r2SCAN+SOC run on monoclinic Cu2CdSnTeSe3 (space group Cm) (remark: The undoped crystal's own electrons and holes change the coefficient by 10 μV/K or more up to 10¹⁹ per cm³ at 300 K, up to 10²⁰ at 600 K and up to 10²⁰ at 900 K, and the second set's often at heavier doping and lower temperature too. Those values, of which some even have their sign reversed, hang on the gap, and on giving electrons and holes the same relaxation time. r2SCAN usually makes a gap too narrow. HSE06 gives these bands a gap of 0.53 eV) finished: Seebeck coefficient S of the undoped material in its most conductive direction at 300 K = -40 μV/K, Seebeck coefficient S of the undoped material in its most conductive direction at 600 K = -43 μV/K, Seebeck coefficient S of the undoped material in its most conductive direction at 900 K = -40 μV/K, Seebeck coefficient S of the undoped material at 300 K along the axis of second-highest conductivity = -85 μV/K, Seebeck coefficient S of the undoped material at 600 K along the axis of second-highest conductivity = -88 μV/K, Seebeck coefficient S of the undoped material at 900 K along the axis of second-highest conductivity = -84 μV/K
r2SCAN meta-GGA run on monoclinic BaBOF3 (space group P2_1/c) finished: volume = 13.0 Å3/atom; vs experiment: volume = 12.93 Å³/atom (296 K, diffraction)